Calculated properties

Within OFR2, trigonal copper(II) hexafluorozirconate in P$\bar{3}$, No. 147 is found to have an electronic density of states near the Fermi level (within about 0.4 eV) of 0.270 states/eV per atom, a spin polarization around the Fermi energy of -99.82 % and a maximum spin magnetic moment on a single atom of 0.740 Bohr magnetons. tetragonal Zr$_5$Cu$_2$Zn in I4/mmm, No. 139 was studied in PET-OMat-S (machine-learned potential) (remark: without LO-TO splitting), where its top zone-centre optical mode equals 206 cm-1. Within PET-OMAD-S+D3(BJ) (machine-learned potential), rhombohedral BiPTe$_3$ in R3m, No. 160 (remark: without LO-TO splitting) is found to have a top zone-centre optical mode of 254 cm-1. trigonal TiNb$_3$S$_4$Se$_4$ in P3m1, No. 156 (under 3 GPa) was studied in HSE06+D3(BJ), where its theoretical energy band gap equals 0.00 eV. cubic LaIn$_3$ in Pm$\bar{3}$m, No. 221 was studied in PET-MAD-S 1.6 (machine-learned potential), where its wavenumber of the lowest-lying optical phonon at the Brillouin zone centre (negative if imaginary) equals 63.45 cm-1. Within PET-OMat-S (machine-learned potential), trigonal Mg$_3$Cd$_3$SSe$_5$ in P3m1, No. 156 is found to have a formation energy per atom of -0.96 eV per atom. Within DFT (r2SCAN), ZnCuSi2O6 in R3 is found to have a formation energy per atom of -2.17 eV per atom. hexagonal Zr$_3$PtNiCuAl$_3$ in P$\bar{6}$, No. 174 was studied in DFT (r2SCAN), where its electronic density of states near the Fermi level (within about 0.2 eV) equals 0.479 states/eV per atom, its Voigt–Reuss–Hill shear modulus equals 69.76 GPa, its polycrystalline Young's modulus (Hill) equals 180.8 GPa, its stiffness matrix element C11 equals 232.2 GPa, its stiffness matrix element C12 equals 85.84 GPa and its stiffness matrix element C13 equals 126.3 GPa. rhombohedral Ta$_2$Fe$_3$Co in R$\bar{3}$m, No. 166 (magnetic ordering: UUD) was studied in MVS, where its electronic density of states near the Fermi level (within about 0.2 eV) equals 1.067 states/eV per atom, its spin polarization around the Fermi energy equals 9.07 % and its maximum spin magnetic moment on a single atom equals 2.561 Bohr magnetons. Within PBEsol+DMFT, Hf2Pt2Co2ZnGa in P-4m2 (+0.75% uniaxial strain along [110]) is found to have a largest long-lived d-shell local moment in the paramagnetic state of 0.918 Bohr magnetons, a maximum instantaneous local moment of a d shell of 1.563 Bohr magnetons and a quasiparticle mass enhancement of 2.817. hexagonal ZrNi$_6$Ge$_6$ in P6/mmm, No. 191 was studied in MACE-MPA-0 (machine-learned potential), where its wavenumber of the lowest-lying optical phonon at the Brillouin zone centre (negative if imaginary) equals -34.00 cm-1. Within r2SCAN+D3(BJ)-ATM, triclinic C$_6$H$_6$N$_4$O$_2$ in P$\bar{1}$, No. 2 (under 2 GPa) (remark: doubtful) is found to have a CBM effective mass of 2.40 m_0. CuAu-ordered copper indium sulfide in P$\bar{4}$m2, No. 115 was studied in hybrid DFT (HSE06), where its formation energy per atom equals -0.62 eV per atom. As measured, CuInS2 (I-42d) has a formation enthalpy of -222 kJ/mol, or -0.574 eV per atom (give or take 0.034, from 902 to 1,110 K, by Knudsen-cell mass spectrometry). Within DFT (LDA), hexagonal YNi$_3$Si$_2$ in P6/mmm, No. 191 is found to have a formation energy per atom of -0.79 eV per atom. orthorhombic MgCrMn$_2$B$_4$ in Pmmm, No. 47 was studied in DFT (r2SCAN), where its atomic volume equals 9.0 Å3/atom. hexagonal ZrAuSn in P6$_3$/mmc, No. 194 was studied in PET-OMAD-S (machine-learned potential), where its Debye characteristic temperature from elastic data equals 238.1 K. Within DFT-PBEsol, trigonal CsCdCoH$_6$ in P312, No. 149 (under 6 GPa) (remark: doubtful) is found to have a harmonic average of the effective mass of holes over crystal directions of 7.595 m_0. tetragonal ScTiRu$_6$B in P4/nmm, No. 129 was studied in LAK (remark: doubtful: it includes the strain energy of another functional's geometry), where its formation energy per atom equals -0.31 eV per atom. orthorhombic Eu$_4$MgZn$_3$Ge$_4$ in Imm2, No. 44 was studied in DFT-PBEsol (remark: without LO-TO splitting), where its top zone-centre optical mode equals 330 cm-1. WBaPO₆ in No. 149 was studied in WC, where its electronic density of states near the Fermi level (within about 0.2 eV) equals 0.329 states/eV per atom. Within DFT (r2SCAN), Mg3CdO4 in Cmmm is found to have a CBM effective mass of 0.31 m_0. tetragonal Hf$_4$NbN$_4$ in I4/m, No. 87 (under 20 GPa) was studied in PBEsol+DMFT, where its largest long-lived d-shell local moment in the paramagnetic state equals 0.100 Bohr magnetons, its maximum instantaneous local moment of a d shell equals 1.652 Bohr magnetons and its quasiparticle mass enhancement equals 1.042. cubic TmMg$_3$ in Pm$\bar{3}$m, No. 221 was studied in HISS, where its theoretical energy band gap equals 0.00 eV. tetragonal FeIrNi$_6$ in P4/mmm, No. 123 was studied in PET-OMat-S (machine-learned potential), where its stiffness matrix element C44 equals 124.1 GPa, its ν$_{VRH}$ equals 0.302, its polycrystalline longitudinal elastic wave velocity v$_l$ equals 5.365 km/s, its aggregate shear-wave velocity V$_S$ equals 2.856 km/s and its Debye characteristic temperature from elastic data equals 420.8 K. TaNbCo3Cu in R3m was studied in WC, where its electronic density of states near the Fermi level (within about 0.2 eV) equals 1.222 states/eV per atom. ilmenite-type calcium stannate was studied in hybrid DFT (HSE06) (remark: doubtful), where its harmonic average of the effective mass of holes over crystal directions equals 2.175 m_0. Within MACE-MPA-0 (machine-learned potential), Sn5SSe3Te in I4mm is found to have a formation energy per atom of -0.39 eV per atom. rhombohedral KYNi$_6$O$_8$ in R$\bar{3}$, No. 148 was studied in DFT (r2SCAN), where its maximum spin magnetic moment on a single atom equals 0.090 Bohr magnetons. trigonal CaMg$_2$Hf$_9$P$_3$ in P$\bar{3}$m1, No. 164 was studied in MACE-MPA-0 (machine-learned potential), where its Voigt–Reuss–Hill shear modulus equals 44.89 GPa, its polycrystalline Young's modulus (Hill) equals 117.9 GPa, its stiffness matrix element C11 equals 160.3 GPa, its stiffness matrix element C12 equals 66.14 GPa, its stiffness matrix element C13 equals 87.75 GPa and its stiffness matrix element C33 equals 143.1 GPa. Within r2SCANh, triclinic Mg$_2$Ge$_2$SbPAs$_2$ in P1, No. 1 (at the lattice parameters of Mg$_2$Sn$_2$SbPAs$_2$) is found to have a theoretical direct band gap of 0.948 eV. tetragonal CoNi$_5$Al$_2$ in I4/mmm, No. 139 was studied in DFT-PBEsol (remark: without LO-TO splitting), where its top zone-centre optical mode equals 365 cm-1. Within SG4, BaAg2SiS3Se in P1 is found to have a formation energy per atom of -0.85 eV per atom.